DFT-r2SCAN run on FePt2Sn4 (P-1), substitutional ruthenium on the iron site, 1 out of 4 finished: energy of substitution = -0.02 eV
DFT-r2SCAN run on BaAg2GeS4 (I222), (001) surface, 11.9 Å film finished: computed E_gap = 1.59 eV; vs experimental value: bulk BaAg2GeS4 (I-42m): band gap 2.02 eV (powder, UV-Vis-NIR diffuse reflectance)
DFT-r2SCAN run on ScTi2Fe3 (P4/mmm), (101) face, thickness t = 11.2 Å (remark: doubtful) finished: electronic DOS in a window of about ±0.2 eV centered on the Fermi energy = 0.708 states/eV per atom, spin polarization near E_F = -38.01 %, maximum spin magnetic moment on a single atom = 2.933 μB
DFT-HSE06 run on K2CdO2 (Pbcn), (010) face, thickness t = 12.3 Å finished: computed lowest direct bandgap = 2.190 eV
DFT-r2SCAN run on Sc2VInN (P4/mmm), neutral nitrogen vacancy, simulation box of 30 atoms finished: mean radial displacement of the defect's first coordination shell (positive outward) = -0.076 Å, displacement d_max of the most displaced host atom = 0.076 Å
DFT-r2SCAN run on Rb2MgClBr3 (Immm), (100) face, thickness t = 10.0 Å finished: electron affinity = 1.57 eV
DFT-HSE06 run on Ba4In4AsP3 (Pm) (remark: doubtful: it includes the strain energy of another functional's geometry) finished: E_form = -0.89 eV per atom
DFT (LDA) run on Pd7In3 (C2/m) (remark: doubtful: it includes the strain energy of another functional's geometry) finished: E_form = -0.50 eV per atom
DFT-r2SCAN run on Ge4S2SeTe (R3m) finished: cell volume per atom = 23.4 Å3/atom
MACE-MPA-0 (machine-learned potential) run on BaZnTiSe4 (P4/nbm), (101) face, thickness t = 9.6 Å finished: E_surf = 0.40 J m-2
DFT-HSE06 run on MnNi2Zn (I4/mmm), (100) face, thickness t = 5.6 Å (remark: doubtful: it includes the strain energy of another functional's geometry) finished: E_surf = 1.59 J m-2
DFT-r2SCAN run on Pb2SSe (P4mm), Cl substituting for S, 1 in 8 (remark: doubtful: it includes the strain energy of another functional's geometry) finished: energy of substitution = -0.53 eV
optPBE-vdW run on Fr2NaFeCl6 (Fm-3m), (110) face, thickness t = 7.3 Å finished: total magnetic moment per atom = 0.50 μB/atom
BEEF-vdW run on Zr2Ta2NbFe (C2/m) finished: cell volume per atom = 18.8 Å3/atom
PET-OMat-S (machine-learned potential) run on MoNiCu2 (P4mm), Pt substituting for Ni, 1 in 8 finished: energy of substitution = -0.52 eV
HSE06+D3(BJ) run on PuI3 (Cmcm), freestanding sheet, 2 layers thick finished: total magnetic moment per atom = 1.25 μB/atom